Computed values

## Fe-Co-Ga compound Fe5Co6Ga (Cmmm, No. 65), shear strain of +1.5% between the [001] and [010] directions
r²SCAN results
DOS within ~0.4 eV of E_F: 0.274 states/eV per atom
near-E_F spin polarization: 9.14 %
max. atomic spin moment m_s: 3.093 Bohr magnetons
energy relative to the unstrained structure: 1.192 meV per atom
shearing stress: 2.226 GPa

## cobalt nickel selenide (CoNi3Se4) (P-43m, No. 215), -1.5% biaxial strain parallel to (110), zero out-of-plane strain
HSE results
remark: doubtful
net magnetic moment μ: 0.12 μ_B/atom

## Ti2Mn3Au (P63/mmc)
GGA-PBEsol results
elastic tensor component C33: 302.4 GPa
elastic tensor component C44: 64.42 GPa
Hill-averaged Poisson ratio: 0.352
longitudinal wave velocity of the polycrystalline aggregate: 5.729 km/s
aggregate shear-wave velocity V_S: 2.739 km/s
Debye characteristic temperature from elastic data: 386.6 K

## Hf-Zn-Ga compound Hf4Zn2Ga5 (P2/m, No. 10)
GGA-PBEsol results
remark: without LO-TO splitting
top zone-centre optical mode: 246 cm^-1

## Be2Cd3SSe4 (I-4m2, No. 119)
B3PW91 results
computed VBM–CBM gap: 2.29 eV

## Ir-Ru compound IrRu5 (Cmmm, No. 65), under an applied pressure of 12 GPa
r²SCAN results
DOS within ~0.2 eV of E_F: 0.917 states/eV per atom

## hexagonal tungsten silicide, uniaxial strain ∥ [1-100]: -0.8%
PET-MAD-S 1.6 (machine-learned potential) results
average volume per atom: 13.2 Å3/atom
observed: unstrained WSi2 (I4/mmm): volume = 13.48 Å³/atom (diffraction)

## SrAuO2 (Cmmm)
GGA-PBEsol results
computed VBM–CBM gap: 0.00 eV

## Nb2WVS8 (Cmmm)
r²SCAN results
net magnetic moment μ: 0.15 μ_B/atom

## MgCdZn2Se2S2 (Cm, No. 8)
r²SCAN results
remark: without LO-TO splitting
top zone-centre optical mode: 350 cm^-1

## Co-Cu-Al compound Co2CuAl3 (P4/mmm, No. 123), under biaxial strain of +1.5% in the (100) plane
DFT-LDA results
DOS within ~0.2 eV of E_F: 0.426 states/eV per atom
energy relative to the unstrained structure: 4.598 meV per atom
average in-plane normal stress (+ tensile, − compressive): 4.156 GPa

## Ta3W4 (R3m)
vdW-DF3-opt1 results
remark: doubtful: it includes the strain energy of another functional's geometry
enthalpy of formation: -0.09 eV atom⁻¹

## Pb3ZnSSe3 (Amm2, No. 38), under an applied pressure of 1.5 GPa
GW (G0W0 from HSE06) results
computed VBM–CBM gap: 0.82 eV

## Ba-Co-Zn-Al compound BaCoZnAl (R3m, No. 160), +4.5% biaxial strain parallel to (11-20), zero out-of-plane strain
GGA-PBEsol results
DOS within ~0.2 eV of E_F: 0.831 states/eV per atom
⟨v_F⟩: 3.086 10⁵ m/s
energy relative to the unstrained structure: 32.47 meV per atom
average in-plane normal stress (+ tensile, − compressive): 4.771 GPa

## Pt-Ir-Al compound PtIr5Al6 (Cmmm, No. 65)
PET-OMat-S (machine-learned potential) results
remark: without LO-TO splitting
top zone-centre optical mode: 414 cm^-1

## Au3Cu4Si (P4/mmm), at 6 GPa
r²SCAN results
computed VBM–CBM gap: 0.00 eV

## Hf-Mo compound Hf5Mo4 (P-3m1, No. 164)
HISS results
DOS within ~0.2 eV of E_F: 0.690 states/eV per atom

## Mo3PtS4Te4 (P2/m)
r2SCAN+rVV10 results
DOS within ~0.4 eV of E_F: 0.398 states/eV per atom

## mercury zinc telluride (Hg4Zn3Te7) (R3m, No. 160), R3m-type order, 14% pairs of dissimilar atoms
PET-OMAD-S (machine-learned potential) results
average volume per atom: 31.7 Å3/atom

## V-Pd-Pt compound V3Pd2Pt (P4/mmm, No. 123), uniaxial strain ∥ [110]: +1.6%
r²SCAN results
average volume per atom: 14.0 Å3/atom

## Rh-Fe compound RhFe3 (Pmmn, No. 59)
r²SCAN results
remark: doubtful: it relaxed to a cell whose proportions differ from the given one's by over 8%
wavenumber of the lowest-lying optical phonon at the Brillouin zone centre (negative if imaginary): -64.31 cm^-1

## La4GeAsTe2 (P2/m), -0.5% biaxial strain in the (010) plane
r²SCAN results
DOS within ~0.2 eV of E_F: 0.324 states/eV per atom
energy relative to the unstrained structure: 0.577 meV per atom
average in-plane normal stress (+ tensile, − compressive): -0.587 GPa

## InSb (indium(III) antimonide) (Pmna, No. 53)
SevenNet-0 (machine-learned potential) results
enthalpy of formation: 0.07 eV atom⁻¹
observed: InSb (F-43m): formation enthalpy = -30.5 kJ/mol, or -0.158 eV/atom

## Ti-Rh-Co-Sn compound TiRhCoSn (R3m, No. 160)
GGA-PBEsol results
a: 4.354 Å
c-axis length: 10.68 Å
volumetric mass density: 9.332 g/cm^3
nearest-neighbor distance averaged over all atoms: 2.655 Å